BEEF-vdW predicts that HfMoGe [Pnma] has a volume of 17.3 Å^3/atom.

GGA-PBEsol predicts that CsRb3Li2Sb2 [Pm] has a volume of 39.2 Å^3/atom.

Experiment gives CaPtAl (Pnma) a volume of 19.82 Å³/atom (293 K, diffraction). GGA-PBEsol predicts that CaPtAl [P4/nmm] has a volume of 20.6 Å^3/atom.

MACE-MPA-0 (machine-learned potential) predicts that Hf4ZrCu [P4/mmm] has a volume of 20.7 Å^3/atom.

EAM (force field) predicts that CoNiCu6 [R3m] has a volume of 11.6 Å^3/atom.

GGA-PBEsol predicts that Zr3TaW8 [P3m1] has a volume of 17.9 Å^3/atom.

MACE-MPA-0 (machine-learned potential) gives La2CrAl3 [P63/mmc] a volume of 22.1 Å^3/atom.

GGA-PBEsol predicts that Ni6Cu3Sn2Sb [P-3m1] has a volume of 12.8 Å^3/atom.

When UHg2 (P6/mmm) is measured, the volume is 23.00 Å³/atom (diffraction). SevenNet-l3i5 (machine-learned potential) gives UHg2 [P6/mmm] a volume of 23.5 Å^3/atom.

HSE06 hybrid DFT predicts that BaSrCaAg3O6 [Cm] has a volume of 15.1 Å^3/atom.

MACE-MPA-0 (machine-learned potential) gives Ni4Pd [Immm] a volume of 11.9 Å^3/atom.

HISS predicts that Y4Co4InGa [P4/m] (remark: doubtful: it relaxed to a cell whose proportions differ from the given one's by over 8%) has a volume of 21.1 Å^3/atom.

GGA-PBEsol predicts that HgCd3S4 [Amm2] has a volume of 25.0 Å^3/atom.

HSE12 gives Nb2Au [Fmmm] a volume of 17.4 Å^3/atom.

DFT-LDA predicts that Ag2SiTe3 [Cmc21] has a volume of 28.6 Å^3/atom.

r²SCAN+D3(BJ) gives YInSeS2 [Cm] a volume of 26.3 Å^3/atom.

GGA-PBEsol gives Co5Ni4Cu2Ag [Cm] a volume of 11.1 Å^3/atom.

DFT-LDA predicts that Zn2Ge2TeSe [Pm] has a volume of 20.2 Å^3/atom.

PET-MAD-S 1.6 (machine-learned potential) gives Ba2Al3GaSe8 [Pm] a volume of 29.2 Å^3/atom.

DFT-LDA gives ZnCdV2O7 [C2] a volume of 12.5 Å^3/atom.

GGA-PBEsol predicts that Ti3Mo5 [Im-3m] has a volume of 15.2 Å^3/atom.

PET-OMat-S (machine-learned potential) predicts that Fe8Ni2InGa3 [Pm] has a volume of 12.6 Å^3/atom.

r2SCAN meta-GGA gives BaNiSi [P4/nmm] a volume of 27.1 Å^3/atom.

PET-OMat-S (machine-learned potential) gives BaSn2Te3 [P-3m1] a volume of 36.8 Å^3/atom.